Simulation summary

We ran DFT (PBEsol) on NbIrAgAl (space group P42/mmc) (on the lattice of NbIrCuAl) and found that its density of states within about 0.2 eV of the Fermi energy is 0.530 states/eV per atom. When barium titanium selenide (space group P6₃/mmc) (+2% uniaxial strain along [0001]) is calculated with r2SCAN meta-GGA, the density of states within about 0.2 eV of the Fermi energy is 0.222 states/eV per atom, the E_strain is 2.685 meV atom⁻¹ and the σ (uniaxial, tension positive) is 1.789 GPa. When PdAuSn₆ (space group R3̄) is calculated with HSE06 hybrid DFT, the density of states within about 0.2 eV of the Fermi energy is 0.314 states/eV per atom. When PdCoPt₄ (space group Pmmm) (on the lattice of PdCoNi4) is calculated with WC, the density of states within about 0.2 eV of the Fermi energy is 1.102 states/eV per atom, the DOS spin polarization near EF is -4.25 % and the maximum local spin moment is 1.416 μB. We ran AM05 on Pd₆Se (space group R3̄m) (remark: doubtful: the average over energy may be far from the value at the Fermi level itself, and can even change the other way) and found that its density of states within about 0.2 eV of the Fermi energy is 0.813 states/eV per atom. We ran MS0 on NbMo₇ (space group P4/mmm) and found that its density of states within about 0.2 eV of the Fermi energy is 0.507 states/eV per atom. We ran DFT-LDA on In3Se4 (space group R-3m) (-1.2% uniaxial strain along [1-100]) and found that its density of states within about 0.2 eV of the Fermi energy is 0.164 states/eV per atom. We ran DFT (PBEsol) on PdCu2Si (space group Amm2) and found that its density of states within about 0.2 eV of the Fermi energy is 0.326 states/eV per atom and its total-energy difference E − E_I4/mmm is 14.96 meV atom⁻¹. When Hf₂FeIr₃ (space group Cmmm) (+1.5% uniaxial strain along [001]) is calculated with N12, the density of states within about 0.2 eV of the Fermi energy is 0.769 states/eV per atom, the DOS spin polarization near EF is -30.97 %, the maximum local spin moment is 1.713 μB, the E_strain is 1.674 meV atom⁻¹ and the σ (uniaxial, tension positive) is 2.326 GPa. We ran r2SCAN meta-GGA on CoCuO₄ (space group Cmmm) and found that its density of states within about 0.2 eV of the Fermi energy is 0.425 states/eV per atom, its DOS spin polarization near EF is -55.06 % and its maximum local spin moment is 1.013 μB. We ran HSE06+D3(BJ) on CuSF (space group C2/m) and found that its density of states within about 0.2 eV of the Fermi energy is 0.269 states/eV per atom. When PuSi2 (space group P6/mmm) is calculated with r2SCAN meta-GGA (remark: not the ground state; doubtful: the cell isn't fully relaxed), the density of states within about 0.2 eV of the Fermi energy is 1.059 states/eV per atom, the average band velocity magnitude at EF is 2.698 10⁵ m/s, the DOS spin polarization near EF is 35.86 % and the maximum local spin moment is 5.081 μB. We ran revTPSS on D022 niobium trialuminide and found that its density of states within about 0.2 eV of the Fermi energy is 0.162 states/eV per atom and its average band velocity magnitude at EF is 2.914 10⁵ m/s. When HfNbPtS6 (space group P3m1) (+2% uniaxial strain along [11-20], other dimensions held) is calculated with SCAN+rVV10, the density of states within about 0.2 eV of the Fermi energy is 0.269 states/eV per atom. When Ti₄MnCu (space group P4/mmm) is calculated with HSE06 hybrid DFT, the density of states within about 0.2 eV of the Fermi energy is 0.547 states/eV per atom. We ran DFT (PBEsol) on Ba₂Ag₄InSn₃ (space group P4̄m2) and found that its density of states within about 0.2 eV of the Fermi energy is 0.471 states/eV per atom, its isotropic shear modulus μ (Hill approximation) is 17.57 GPa, its Young's modulus (Voigt–Reuss–Hill average) is 47.85 GPa, its elastic constant C11 is 94.60 GPa, its elastic constant C12 is 24.40 GPa and its elastic constant C13 is 49.27 GPa. When alpha-TiAu is calculated with HSE06 hybrid DFT, the density of states within about 0.2 eV of the Fermi energy is 0.387 states/eV per atom and the average band velocity magnitude at EF is 5.837 10⁵ m/s. We ran vdW-DF-cx on β-manganese monoboride and found that its density of states within about 0.2 eV of the Fermi energy is 0.624 states/eV per atom, its DOS spin polarization near EF is 31.27 % and its maximum local spin moment is 1.794 μB. We ran r²SCAN-L on HfNi₃ (space group Pmmn) (on the lattice of NbNi3) and found that its density of states within about 0.2 eV of the Fermi energy is 0.488 states/eV per atom. We ran DFT (PBEsol) on Pb₂Si₇C (space group R3m) and found that its density of states within about 0.2 eV of the Fermi energy is 0.139 states/eV per atom. When TiIrCu₄ (space group F4̄3m) is calculated with AM05, the density of states within about 0.2 eV of the Fermi energy is 0.776 states/eV per atom. We ran DFT (PBEsol) on TbCuAs₂ (space group P4/nmm) (+0.75% biaxial strain in the (001) plane) and found that its density of states within about 0.2 eV of the Fermi energy is 1.947 states/eV per atom, its DOS spin polarization near EF is -84.69 %, its maximum local spin moment is 5.918 μB, its E_strain is 1.172 meV atom⁻¹ and its avg. in-plane stress (+ = tension) is 1.317 GPa. When PdCo3GeSi3 (space group R3) (at 10 GPa) is calculated with DFT (PBEsol), the density of states within about 0.2 eV of the Fermi energy is 0.425 states/eV per atom. We ran r2SCAN meta-GGA on Ta₂Au₃ (space group I4/mmm) (+1% uniaxial strain along [100]) and found that its density of states within about 0.2 eV of the Fermi energy is 0.560 states/eV per atom, its E_strain is 1.229 meV atom⁻¹ and its σ (uniaxial, tension positive) is 2.210 GPa. We ran v2-sregTM on CsCl-type CaHg (space group Pm-3m) and found that its density of states within about 0.2 eV of the Fermi energy is 0.572 states/eV per atom and its average band velocity magnitude at EF is 7.879 10⁵ m/s. We ran r2SCAN meta-GGA on Au₂Ag₆Bi (space group Immm) (+2.25% shear strain between [100] and [001]) (remark: doubtful) and found that its density of states within about 0.2 eV of the Fermi energy is 0.245 states/eV per atom. We ran r2SCAN meta-GGA on FeB (space group Pnma) (spins alternating (010) planes) and found that its density of states within about 0.2 eV of the Fermi energy is 0.418 states/eV per atom and its maximum local spin moment is 1.614 μB. Experiment gives FeB (Pnma) an ordered moment of 1.1 μB (for Fe, 4 K, magnetisation). When SrPdSn₂ (space group Cmcm) is calculated with r²SCAN+SOC, the density of states within about 0.2 eV of the Fermi energy is 0.403 states/eV per atom. When TiTaIrNi₅ (space group Pmm2) is calculated with r2SCAN meta-GGA (remark: doubtful), the density of states within about 0.2 eV of the Fermi energy is 0.314 states/eV per atom. When Sc4Ir3 (space group R-3m) (-1% uniaxial strain along [11-20]) is calculated with r²SCAN+D3(BJ)-ATM, the density of states within about 0.2 eV of the Fermi energy is 0.573 states/eV per atom. We ran DFT (PBEsol) on Nb₃Cr₅ (space group Cmmm) and found that its density of states within about 0.2 eV of the Fermi energy is 0.678 states/eV per atom. We ran HSE06 hybrid DFT on WAu3 (space group Pmmn) (+1.5% uniaxial strain along [010]) and found that its density of states within about 0.2 eV of the Fermi energy is 0.799 states/eV per atom, its E_strain is 1.085 meV atom⁻¹ and its σ (uniaxial, tension positive) is 1.360 GPa.